Computed values

DFT-LDA gives Cu3PtAl12 (Im-3m) a DOS near E_F (about ±0.4 eV) of 0.340 states/eV per atom.
GGA-PBEsol predicts that a (1 0 0)-oriented surface of PrCuAl3 (I4mm) (4.2 Å thin film) has a vacuum work function of 4.1 eV.
PBE+D3(BJ) gives ilmenite-type MgSnO3 a theoretical max. energy gap near E_F of 2.716 eV and a theoretical electronic gap between occupied and empty levels of 2.716 eV. In experiments on MgSnO3 (phase not stated), the optical gap is 3.38 eV (film, direct allowed, spray-deposited from 1:1 Mg:Sn solution, annealed at 500 C, Tauc plot).
GGA-PBEsol gives ordered Ta0.6Nb0.4C (Immm) a lattice parameter along the a axis of 3.146 Å, a unit cell dimension b of 4.446 Å, a c lattice constant of 15.70 Å, a crystal density of 11.93 g cm⁻³, a mean NN distance of 2.219 Å and an average bond length from C to its 6 closest atoms of 2.223 Å.
GGA-PBE predicts that a thin film exposing the (010) face of MgZn2O3 (~15 Å thick ({110} of the parent cubic lattice), outermost Zn replaced by Co) has a CBM depth below vacuum of 5.0 eV.
GGA-PBE predicts that a neutral Cl vacancy (VCl) in ordered KI0.75Cl0.25 (Pm-3m) (relative to the pure elements, supercell of 32 atoms) (remark: doubtful) has an energy of formation of 4.1 eV.
DFT-LDA predicts that a sheet of ZrNCl (R-3m) (1 layer) has a hole effective mass (harmonic mean over directions) of 2.960 m0.
DFT-LDA gives bridgmanite (MgSiO3) a lattice parameter along the a axis of 4.909 Å, a unit cell dimension b of 6.863 Å, a c lattice constant of 4.748 Å, a crystal density of 4.169 g cm⁻³, a mean NN distance of 1.826 Å and a shortest interatomic distance of 1.778 Å. Experiment gives it a = 4.944, b = 6.915, c = 4.79 Å (single crystal, 297 K, single-crystal X-ray diffraction, on the paper's own axes) and a density of 4.1 g/cm³ (bridgmanite, GdFeO3-type perovskite).
revTPSS gives a (1 1 0)-oriented surface of c-BN (9.0 Å thin film) a theoretical E_g (direct) of 2.787 eV. Measurements on BN (hexagonal (layered), P63/mmc) find a smallest direct gap of 6.42 eV (film, 300 K, photocurrent excitation spectroscopy).
GGA-PBEsol gives CSi7 (R3m) a lattice parameter along the a axis of 3.656 Å, a c lattice constant of 36.38 Å, a crystal density of 2.468 g cm⁻³, a mean NN distance of 2.180 Å and a shortest interatomic distance of 1.911 Å.
rev-vdW-DF2 predicts that Nb has a DOS near E_F (about ±0.2 eV) of 1.540 states/eV per atom and a mean Fermi speed of 5.581 10⁵ m/s.
vdW-DF-C09 gives the (100) surface of BaSrHf2O6 (I-42m) (8.8 Å film) a theoretical E_gap of 3.5 eV.
r²SCAN gives HfZr3CN3 (R3m) a lattice parameter along the a axis of 3.252 Å and a c lattice constant of 31.95 Å.
r²SCAN predicts that the (11-20) surface of SrAlSnH (P3m1) (6.7 Å film) has a film thickness measured between the outermost atomic centers of 6.307 Å and a shortest interatomic distance of 1.657 Å.
GGA-PBE predicts that Sn substituting for Ta in TaGeSi (P3212) (1 in 9) has a lattice parameter along the a axis of 4.930 Å, a c lattice constant of 6.831 Å, an average distance from the dopant site to its 10 nearest neighbors of 2.898 Å and a relative change in mean atomic volume of 3.124 %.
SevenNet-l3i5 (machine-learned potential) gives a neutral As-on-P antisite (site 2 of 2) in Ga3P2As (P3m1) (24-atom cell, from the pure elements) an energy of formation of 0.1 eV.